Formula  Space group  Case  Theory  Result  observed
Ba2BiSbO6  R-3  -  MACE-MPA-0 (machine-learned potential)  atomic volume 16.3 Å³ per atom  volume = 15.66 Å³/atom (diffraction)
RbK2Nb3O9  #156  -  DFT-PBEsol  heat of formation -2.62 eV per atom  -
ZrVSn  #139  -  HSE03  atomic volume 19.3 Å³ per atom  -
indium bismuthide  #216  -  DFT (r2SCAN)  electronic density of states near the Fermi level (within about 0.2 eV) 0.049 states/eV per atom  -
GeSiC3  #166  -  SCAN  calculated energy gap 0.26 eV  -
CdSn2As2  #166  sheared by +3% between the [11-20] and [1-100] axes  LAK  electronic density of states near the Fermi level (within about 0.2 eV) 0.257 states/eV per atom  -
HfV3  #225  -  DFT (r2SCAN)  atomic volume 15.3 Å³ per atom  -
Ti2CoH2  #139  -  MS-PBEl  heat of formation -0.44 eV per atom  -
BeZn3Te4  I-42m  +1% biaxial strain in the (001) plane  DFT (r2SCAN)  energy relative to the unstrained structure 1.278 meV per atom; half-trace of the in-plane stress tensor (compression negative) 0.748 GPa  -
hcp silver  #194  sheared by +4.5% between the [0001] and [11-20] axes  hybrid DFT (HSE06)  electronic density of states near the Fermi level (within about 0.2 eV) 0.252 states/eV per atom; Fermi velocity averaged over the Fermi surface 14.57 10⁵ m/s; energy relative to the unstrained structure 1.915 meV per atom; shearing stress 1.075 GPa  -
GePb2Si2C4Sn  P1  -  r2SCANh  calculated energy gap 1.26 eV  -
ordered BeTe0.5Se0.5  #65  -  r2SCAN+D3(BJ)  atomic volume 20.4 Å³ per atom  -